{"compound": "magnesite (MgCO3)", "system": "+3.6% strain applied along the [11-20] axis", "experimental value": "unstrained MgCO3 (R-3c): volume 9.30 Å³/atom (diffraction)", "method": "PBE", "volume [Å³/atom]": 9.8}
{"compound": "RbAgF3", "space_group": "Pm-3m", "system": "started as Pm-3m", "experimental value": "RbAgF3 (I4/mcm): volume 16.94 Å³/atom (diffraction)", "method": "r2SCAN", "volume [Å³/atom]": 16.5}
{"compound": "Mo1 Se1 Te1", "space_group": "Pm", "system": "+1.5% strain applied along the [001] axis", "method": "rev-vdW-DF2", "lattice constant a [Å]": 5.905, "lattice constant b [Å]": 3.414, "lattice constant c [Å]": 13.86, "density [g/cm³]": 7.192, "mean distance to the nearest neighbour [Å]": 2.606, "shortest distance from Se to its first shell of neighbours [Å]": 2.538}
{"compound": "Lu4 O9 Y2", "space_group": "R3", "system": "same cell size and shape as La4Y2O9", "method": "PBE", "calculated smallest direct gap [eV]": 3.304}
{"compound": "O2 Zr1", "space_group": "Pca21", "system": "biaxially strained by -3.6% in the (100) plane, cell otherwise fixed", "experimental value": "unstrained O2 Zr1 (phase not stated): band gap 5.8 eV", "method": "PBE", "calculated band gap [eV]": 3.94}
{"compound": "Ag2 Au1 Sn1", "space_group": "P3m1", "system": "+0.5% isotropic strain within the (0001) plane", "method": "RPBE", "mean Fermi velocity [10⁵ m/s]": 10.34}
{"compound": "rock salt VO", "experimental value": "volume 8.74 Å³/atom (diffraction)", "method": "r2SCAN", "volume [Å³/atom]": 9.0}
{"compound": "TaMo3S8", "space_group": "P-6m2", "method": "PBE+D3(BJ)", "formation energy [eV/atom]": -1.05}
{"compound": "GaAl5N6", "space_group": "P31m", "method": "SevenNet-l3i5 (machine-learned potential)", "bulk modulus [GPa]": 192}
{"compound": "Hf1 Te2", "space_group": "P-3m1", "method": "SCAN", "density of states within about 0.2 eV of the Fermi level [states/eV per atom]": 0.249, "mean Fermi velocity [10⁵ m/s]": 4.887}
{"compound": "Sc2Ge2Te5", "space_group": "P-3m1", "method": "LDA", "calculated band gap [eV]": 0.63}
{"compound": "InGaNSb", "space_group": "P3m1", "system": "-2% biaxial strain in the (0001) plane", "method": "PBEsol", "volume [Å³/atom]": 20.9}
{"compound": "Ag1 Cu1 Pd1 Sn1", "space_group": "Pmm2", "method": "PBEsol", "volume [Å³/atom]": 16.0}
{"compound": "Cu1 Fe1 O6 Sr2", "space_group": "Fm-3m", "method": "PET-OMat-S (machine-learned potential)", "bulk modulus [GPa]": 120}
{"compound": "In2 N5 Sc2 Y1", "space_group": "R3m", "system": "+3% isotropic strain within the (0001) plane", "method": "PET-MAD-S 1.6 (machine-learned potential)", "energy relative to the unstrained cell [meV/atom]": 27.30, "mean in-plane stress, positive in tension [GPa]": 11.20}
{"compound": "W2PtReS8", "space_group": "P3m1", "method": "r²SCAN+D3(BJ)", "magnetic moment [μB/atom]": 0.08}
{"compound": "Co8 Nb1 Ta3", "space_group": "R3m", "method": "PET-OMat-S (machine-learned potential)", "shear modulus (Hill average) [GPa]": 115.1, "Young's modulus (Hill average) [GPa]": 292.5, "elastic constant C11 [GPa]": 373.6, "elastic constant C12 [GPa]": 136.9, "elastic constant C13 [GPa]": 126.2, "elastic constant C33 [GPa]": 385.1}
{"compound": "C6 Ta3 V7", "space_group": "P-62m", "method": "PBEsol", "formation energy [eV/atom]": -0.27}
{"compound": "Na1 P1 Zn1", "space_group": "P4/nmm", "system": "+3% [001] uniaxial strain, lateral dimensions fixed", "method": "PBEsol", "remark": "doubtful", "mean electronic relative permittivity": 9.861}
{"compound": "ScNbS4", "space_group": "P2/m", "method": "r2SCAN", "density of states within about 0.2 eV of the Fermi level [states/eV per atom]": 0.089}
{"compound": "Hf1 S6 Ta1 V1", "space_group": "P3m1", "system": "-1% strain applied along the [1-100] axis", "method": "PBE+D3(BJ)", "density of states within about 0.2 eV of the Fermi level [states/eV per atom]": 0.344, "spin polarisation near the Fermi level [%]": 33.23, "largest spin moment on one atom [μB]": 1.079, "energy relative to the unstrained cell [meV/atom]": 0.871, "uniaxial stress, positive in tension [GPa]": -1.428}
{"compound": "KScZr2O6", "space_group": "Pmm2", "method": "PBE", "remark": "doubtful", "hole mass (harmonic mean over directions) [m_e]": 2.362}
{"compound": "BN", "space_group": "P-6m2", "system": "-2.4% biaxial strain in the (0001) plane", "experimental value": "unstrained BN (P-6m2): optical gap 6.04 eV (deep-UV cryogenic micro-photoluminescence of the exciton)", "method": "HSE06@PBE", "calculated band gap [eV]": 5.82}
{"compound": "CdZnSSe", "space_group": "P3m1", "method": "MACE-MPA-0 (machine-learned potential)", "bulk modulus [GPa]": 53}
{"compound": "Mo7 N8 W1", "space_group": "P3m1", "system": "+1% isotropic strain within the (0001) plane", "method": "r2SCAN", "lattice constant a [Å]": 5.796, "lattice constant c [Å]": 5.608, "density [g/cm³]": 9.849, "mean distance to the nearest neighbour [Å]": 2.144, "shortest distance from N to its first shell of neighbours [Å]": 2.118, "longest distance from N to its first shell of neighbours [Å]": 2.234}
{"compound": "hexagonal CdSe", "system": "+0.5% strain applied along the [0001] axis", "method": "Stillinger-Weber (force field)", "remark": "without LO-TO splitting", "highest zone-center phonon [cm-1]": 259}
{"compound": "1T-SnSe2", "system": "-1.2% isotropic strain within the (0001) plane", "experimental value": "unstrained SnSe2 (P-3m1): band gap 1.02 eV", "method": "revPBE+D3(BJ)", "calculated band gap [eV]": 0.32}
{"compound": "C1 Hf1 N1 Nb1", "space_group": "P3m1", "method": "PET-MAD-S 1.6 (machine-learned potential)", "lowest optical phonon at the zone centre (negative if imaginary) [cm⁻¹]": 156.0}
{"compound": "Na1 O6 Rb1 Ta2", "space_group": "P4/mmm", "method": "LAK", "remark": "doubtful", "hole mass (harmonic mean over directions) [m_e]": 1.562}
{"compound": "Cd1 Ge2 O6 Zn1", "space_group": "R3", "method": "r2SCAN", "calculated smallest direct gap [eV]": 2.760}
{"compound": "FeAsS", "space_group": "P21/c", "system": "+2% biaxial strain in the (100) plane", "method": "PBEsol", "remark": "doubtful", "electron effective mass [m_e]": 3.03}
{"compound": "SrMnSb2", "space_group": "I-4m2", "system": "at 8 GPa", "experimental value": "SrMnSb2 (orthorhombic Pnma) at ambient pressure: ordered moment 4 μB (single crystal, for Mn, 80 K, single-crystal neutron diffraction)", "method": "r²SCAN+rVV10", "largest spin moment on one atom [μB]": 3.954}